Calculations on Ti<sub>3</sub>Mn<sub>3</sub>InSb in No. 38 (+1.6% biaxial strain in the (001) plane) with PET-OMat-S (machine-learned potential) yield a volume of 17 Å³/atom.
Calculations on Zr<sub>8</sub>C<sub>3</sub>N<sub>5</sub> in No. 8 with PET-OMat-S (machine-learned potential) yield a volume of 12 Å³/atom.
Calculations on D022-TiGa3 in I4/mmm (+0.8% biaxial strain in the (100) plane) with DFT (PBEsol) yield a volume of 15 Å³/atom. Experimentally, unstrained TiGa3 (I4/mmm) has a volume of 15.75 Å³/atom (diffraction).
With DFT (PBEsol), we obtain for VNbAl<sub>6</sub> in No. 12 (at 8 GPa) a volume of 14 Å³/atom.